Simulation summary

With rMS-RPBEl, we obtain for Ag2ZnGeSe4 [I-4] a calculated smallest direct gap of 0.367 eV.
With DSH, we obtain for AgAl3P2Te2 [P-4m2, tetragonal] a calculated smallest direct gap of 1.774 eV.
Calculations on PtRh3 [Cmmm, orthorhombic] (cell parameters taken from PtPd3) with DFT (LDA) yield a frequency of the lowest Γ-point optical mode (negative values denote imaginary frequencies) of 112.2 cm^-1.
With r2SCAN+SOC, we obtain for KCu3SSe [P3m1] a volume per atom of 24.3 Å³ per atom.
With DFT-PBEsol, we obtain for BaMnO2 [Cmcm] a compression modulus of 82 GPa.
With DFT (r2SCAN), we obtain for rock salt CdO a volume per atom of 13.0 Å³ per atom. Experiment gives it a volume of 12.94 Å³/atom (diffraction).
With DFT-PBEsol, we obtain for YRhTe [F-43m, cubic] an elastic stiffness c44 of 48.30 GPa, an isotropic Poisson ratio (VRH) of 0.301, a polycrystalline longitudinal elastic wave velocity vl of 4.756 km/s, a vt (polycrystal) of 2.537 km/s and a Debye temperature from elastic constants of 299.5 K.
Calculations on SrCuAs [P63/mmc] with PBEsol+D3(BJ) yield a density of states N(E) averaged over approximately EF ± 0.2 eV of 0.110 states/eV per atom.
With PET-MAD-S 1.6 (machine-learned potential), we obtain for RbKPdBr4 [Pmmm, orthorhombic] a volume per atom of 35.8 Å³ per atom.
With hybrid DFT (HSE06), we obtain for Ac2NOCl [P3m1, trigonal] a calculated Eg of 2.74 eV.
Calculations on BaSr3Li4Sb4 [C2/m, monoclinic] with hybrid DFT (HSE06) yield a volume per atom of 29.0 Å³ per atom.
Calculations on fluorite-type SrCl2 [Fm-3m, cubic] (+2.4% biaxial strain parallel to (111)) with DFT-PBEsol yield a frequency of the lowest Γ-point optical mode (negative values denote imaginary frequencies) of 125.3 cm^-1, an average lattice thermal conductivity at 300 K of 2.002 W/mK, a κL (⊥ c, 300 K) of 1.878 W/mK, a κL along the c axis at 300 K of 2.251 W/mK and an isotropic average of the lattice thermal conductivity tensor at 300 K in the absence of isotopic disorder of 2.011 W/mK. As measured, unstrained SrCl2 (Fm-3m) has a thermal conductivity of 2.3 W/(m K) (300 K).
Calculations on zinc-blende BeS [F-43m] (+1% biaxial strain in the (110) plane) with DFT-PBEsol yield a frequency of the lowest Γ-point optical mode (negative values denote imaginary frequencies) of 560.1 cm^-1.
Calculations on LaNi2Sn [R-3m, rhombohedral] with vdW-DF-C09 yield an E_f of -0.39 eV atom⁻¹.
With TASK, we obtain for Zr2SnS2Se4 [P3m1, trigonal] (uniaxial [11-20] strain of -1.2%) a calculated Eg of 0.86 eV.
Calculations on AlBN2 [Cm, monoclinic] (-0.5% biaxial strain parallel to (010)) with HSE12 yield a calculated smallest direct gap of 4.441 eV.